compound & space group & case & method & remark & ω$_{max}$(Γ) [1/cm] & experiment \\
\hline
BaCF & C2/m & +2.4% biaxial strain in the (001) plane & r2SCAN+D3(BJ)-ATM & without LO-TO splitting & 1908 & - \\
beta-As2Te3 & R-3m & -4.5% uniaxial strain along [0001] & LDA & without LO-TO splitting & 184 & unstrained As2Te3 (R-3m): highest zone-centre phonon = 198.3 cm⁻¹ (powder, 295 K, Raman scattering) \\
ordered Sn$_{0.125}$Ge$_{0.125}$Si$_{0.75}$ & Pmm2, orthorhombic & [010], [001] shear strain component = +3% & r2SCAN & without LO-TO splitting & 489 & - \\
Ti$_{3}$Zn & P6$_{3}$/mmc, hexagonal & - & HSE06 & without LO-TO splitting & 292 & - \\
davemaoite (CaSiO$_{3}$) & Pm$\bar{3}$m, cubic & biaxial ε$_{∥}$ = +4.5%, (110) plane & rigid-ion Morse (force field) & without LO-TO splitting & 829 & - \\
HfTaPt$_{10}$ & C2/m, monoclinic & - & r2SCAN & without LO-TO splitting & 184 & - \\
La$_{2}$IrTe & R$\bar{3}$m, rhombohedral & - & BEEF-vdW & without LO-TO splitting & 140 & - \\
tetragonal SrPdZnAl2 & I4mm, no. 107 & - & PBEsol & without LO-TO splitting & 281 & - \\